{"formula": "D03 Fe3Ga", "sg": "Fm-3m", "xc": "BEEF-vdW", "unit cell dimension a [angstrom]": 5.815, "experimental value": "a = 5.812 Å"}
{"formula": "orthorhombic NaFeO2", "sg": "Pna21", "xc": "r²SCAN+D3", "unit cell dimension a [angstrom]": 5.641, "cell parameter along the b axis [angstrom]": 7.053, "cell length c [angstrom]": 5.342, "experimental value": "a = 5.672, b = 7.136, c = 5.377 Å (diffraction, on the paper's own axes)"}
{"formula": "CsBi3Se5", "sg": "Pnma", "xc": "B3LYP", "unit cell dimension a [angstrom]": 23.558, "cell parameter along the b axis [angstrom]": 4.278, "cell length c [angstrom]": 12.772, "experimental value": "a = 22.74, b = 4.171, c = 12.472 Å (293 K, diffraction, on the paper's own axes)"}
{"formula": "orthorhombic KVO3", "sg": "Pbcm", "xc": "LDA", "unit cell dimension a [angstrom]": 4.991, "cell parameter along the b axis [angstrom]": 10.362, "cell length c [angstrom]": 5.563, "experimental value": "a = 5.176, b = 10.794, c = 5.68 Å (diffraction, on the paper's own axes)"}
{"formula": "NASICON-type RbTi2(PO4)3", "xc": "r²SCANh", "unit cell dimension a [angstrom]": 8.310, "cell length c [angstrom]": 23.588, "experimental value": "a = 8.29, c = 23.53 Å (295 K, diffraction)"}
{"formula": "Ni3(BO3)2", "sg": "Pnnm", "xc": "r²SCAN+rVV10", "unit cell dimension a [angstrom]": 4.440, "cell parameter along the b axis [angstrom]": 5.375, "cell length c [angstrom]": 8.247, "experimental value": "a = 4.459, b = 5.396, c = 8.297 Å (diffraction, on the paper's own axes)"}
{"formula": "AlAs", "xc": "PBE+D3", "unit cell dimension a [angstrom]": 5.665, "experimental value": "a = 5.66 Å (zincblende, 291 K)"}
{"formula": "monoclinic NbF5", "sg": "C2/m", "xc": "BLYP", "remark": "it relaxed far from the starting structure", "unit cell dimension a [angstrom]": 14.933, "cell parameter along the b axis [angstrom]": 22.459, "cell length c [angstrom]": 10.587, "angle between the a and c axes [deg]": 100.19, "experimental value": "a = 9.627, b = 14.456, c = 5.128 Å (293 K, powder XRD, on the paper's own axes)"}
{"formula": "monoclinic MnB4", "sg": "P21/c", "xc": "PBEsol", "unit cell dimension a [angstrom]": 5.384, "cell parameter along the b axis [angstrom]": 5.331, "cell length c [angstrom]": 5.420, "angle between the a and c axes [deg]": 114.60, "experimental value": "a = 5.896, b = 5.367, c = 5.503 Å (monoclinic, P2_1/c setting, powder XRD, on the paper's own axes)"}
{"formula": "orthorhombic Cs2HgCl4", "sg": "Pnma", "xc": "PBEsol", "unit cell dimension a [angstrom]": 9.764, "cell parameter along the b axis [angstrom]": 7.468, "cell length c [angstrom]": 13.658, "experimental value": "a = 9.789, b = 7.541, c = 13.418 Å (diffraction, on the paper's own axes)"}
{"formula": "hexagonal Re2C", "sg": "P63/mmc", "xc": "PBEsol", "unit cell dimension a [angstrom]": 2.834, "cell length c [angstrom]": 9.826, "experimental value": "a = 2.842, c = 9.858 Å (powder XRD)"}
{"formula": "orthorhombic TiOCl", "sg": "Pmmn", "xc": "BEEF-vdW", "unit cell dimension a [angstrom]": 3.337, "cell parameter along the b axis [angstrom]": 3.906, "cell length c [angstrom]": 8.321, "experimental value": "a = 3.786, c = 8.045 Å (orthorhombic undistorted, diffraction, on the paper's own axes)"}